Calculated properties

| formula | symmetry | system | method | remark | computed VBM–CBM gap [eV] | measured |
|---|---|---|---|---|---|---|
| V2O5 | P-1 | -1% uniaxial strain along [100] | DD-r2SCANH | - | 3.7 | unstrained V2O5 (orthorhombic layered (Pmmn)): optical gap 2.38 eV (optical reflectance) |
| Al₃RuTa₂ | R-3m, #166 | - | HISS | - | 0.0 | - |
| PtIr₂ | I4/mmm, #139 | - | optB88-vdW | - | 0.0 | - |
| BiMnLaO₆ | P312, #149 | - | DFT (r2SCAN) | not the ground state | 1.8 | - |
| VTaB₄ | P6/mmm, #191 | - | HSEsol+SOC | - | 0.0 | - |
| Ru₃As₇P₅ | P1, #1 | +3% uniaxial strain along [010], other dimensions held | PBE0 | - | 2.0 | - |
| Ca2Mg2AsS2Cl | Imm2 | - | DFT (r2SCAN) | - | 2.3 | - |
| Cu6InSn | P-6m2 | on the lattice of Ni6InSn | r2SCAN+SOC | - | 0.0 | - |
| BaCa₂Te₃ | P-3m1, #164 | on the lattice of Ca2PbTe3 | DD-r2SCANH | - | 2.3 | - |
| Mo₂Nb | P4/mmm, #123 | - | DFT (r2SCAN) | - | 0.0 | - |
| Zn₅Cd₂S₅Te₂ | R3m, #160 | - | r2SCANh+SOC | - | 0.8 | - |
| La2TeS | R3m | on the lattice of Y2TeS | WC | - | 0.0 | - |
| Al4BNAs4 | R3m | - | B3PW91 | - | 0.9 | - |
| InCaSCl | R3m, #160 | - | rVV10 | - | 2.1 | - |
| AuKRbP | P2₁/m, #11 | - | PBEsol+D3(BJ) | - | 0.8 | - |
| Ba₂SbNbO₆ | C2/m, #12 | - | hybrid DFT (HSE06) | - | 2.2 | - |
| GaYI₄ | C2/m, #12 | - | rVV10 | - | 1.2 | - |
| 1T-HfSe2 | P-3m1 | +1.5% biaxial strain in the (0001) plane | HSE06+D3(BJ) | - | 1.2 | unstrained HfSe2 (P-3m1): band gap 1.1 eV |
| Sc₃AsS₂ | C2/m, #12 | - | hybrid DFT (HSE06) | - | 0.0 | - |
| In6P3As2Sb | Pmm2 | - | hybrid DFT (HSE06) | - | 0.6 | - |
| GaScY₂N₄ | Pmmm, #47 | on the lattice of Y2ScInN4 | SCAN+rVV10 | - | 0.7 | - |
| CdZnSr₄ | Cmmm, #65 | - | hybrid DFT (HSE06) | - | 0.0 | - |
| R-phase bismuth ferrite | - | - | LAK | - | 2.2 | - |
| cubic boron phosphide | - | - | r2SCAN0 | - | 2.8 | band gap 2.0 eV (zinc blende) |